{"formula": "hexagonal MnGeO3", "sg": "P6_3/mmc", "experiment": "MnGeO3 (Pbca): volume = 12.20 Å³/atom (diffraction)", "xc": "r²SCAN", "average volume per atom [Å³ per atom]": 11}